First-principles data

According to r²SCAN+rVV10, Cd4TeSe2S (space group I-42m) has a hydrogenic donor binding energy of 14.5 meV, an effective donor Bohr radius a_D of 49.3 Å and a total (electronic + ionic) dielectric constant ε_0 for screening of a point charge of 10.0. At the r2SCAN meta-GGA level, olivine-type cadmium orthogermanate (space group Pnma) (remark: no self-trapped carrier was found) shows a self-trapping energy of the electron polaron of 0.00 eV. At the HSE06 hybrid DFT level, SnGeO4 (space group I41md) shows a calculated E_g^dir of 3.15 eV, a calculated E_g^SOC of 3.16 eV, a density of 6.63 g/cm³ and an E_hull (compound itself excluded from the hull) of 50 meV/atom. At the r2SCAN meta-GGA level, the (0 4 1) facet of Cr2AlB2 (space group Cmmm) shows a surface energy of 2.3 J m-2. According to r²SCANh, Mg7Zn16GeS24 (space group Pm) has a calculated band gap of 2.6 eV. According to the study of a defect (r²SCAN, against HSE06's band edges), interstitial Na (Na_i) in GaAlSbAs (space group R3m) has a formation energy of the defect with the Fermi level at mid-gap, under growth conditions that favour it of 0.46 eV and a formation energy of the interstitial with the Fermi level at midgap, referenced to the pure element of -0.31 eV. According to r²SCAN+rVV10, the (10-1) surface of CuCrAs2Se6 (space group C2) (remark: perhaps lowered by a distortion) has a surface energy of 0.4 J m-2. At the HSE06 hybrid DFT level, sulvanite-type copper niobium sulfide (space group P-43m) shows a calculated E_g^dir of 3.16 eV, a calculated E_g^SOC of 2.65 eV, a density of 3.97 g/cm³ and an E_hull (compound itself excluded from the hull) of -96 meV/atom. According to r2SCAN meta-GGA, T-gadolinium tantalate has a net spin moment of 0.0 μB/atom. Experiment gives GdTaO4 (C2/c) a saturation moment per atom of 1.147 μB (powder, saturating magnetisation at 2 K and 9 T). According to RPBE, the (1 0 0) facet of antiperovskite Co3InN (slab: large) has a RPBE-calculated hydrogen adsorption energy ΔE_H* of -0.10 eV, a RPBE-calculated sulfur adsorption energy ΔE_S* of -0.907 eV and a hydrogen adsorption energy minus sulfur adsorption energy calculated with the RPBE functional of 0.81 eV. According to r2SCAN meta-GGA, ScRuIn (space group I4mm) has a shear modulus of elasticity of 68 GPa and a Young's modulus (Y) of 174 GPa. At the r2SCAN meta-GGA level, interstitial In (In_i) in Ni5B2 (space group C2/c) (remark: with the framework broken) shows an interstitial indium binding energy of -3.85 eV. According to HSE06 hybrid DFT, Ca2LaFe2GaO8 (space group Pm) has a ΔE_f of -2.5 eV per atom. At the HSE06 hybrid DFT level, ScInS3 (space group Cmc21) shows a calculated band gap of 2.6 eV. At the r2SCAN meta-GGA level, HfTiAs (space group I4/mmm) shows an average volume per atom of 17 Å³ per atom. At the r2SCAN meta-GGA level, TiZn2Al (space group P4/mmm) shows a B_0 of 116 GPa.